We ran DFT (PBEsol) on orthorhombic BaBr2 (Pnma, #62) (under 4 GPa pressure) and found that its volume per atom is 29.4 Å³ per atom. Measurements on BaBr2 (Pnma) at ambient pressure find a volume of 33.90 Å³/atom (diffraction).
When ordered Hf0.25Zr0.5Ti0.25O2 (P-42m, #111) is calculated with PBE+U, the volume per atom is 11.1 Å³ per atom.
When Mo2RhCoAl4 (R-3m) (at 12 GPa) is calculated with SevenNet-0 (machine-learned potential), the volume per atom is 13.3 Å³ per atom.
When ordered TiS0.25Se1.5Te0.25 (Pm, #6) is calculated with PBE+D3(BJ), the volume per atom is 21.4 Å³ per atom.
We ran SevenNet-l3i5 (machine-learned potential) on Ti5Al2C3 (R-3m, #166) and found that its volume per atom is 13.3 Å³ per atom.
When SbVTe4 (Pmn21) (-1% biaxial strain in the (001) plane) is calculated with PBE+D3(BJ), the volume per atom is 26.1 Å³ per atom.
We ran DFT-LDA on B2NSb (P-6m2, #187) and found that its volume per atom is 17.3 Å³ per atom.
When PdNi (P-3m1, #164) is calculated with r2SCAN meta-GGA, the volume per atom is 13.1 Å³ per atom.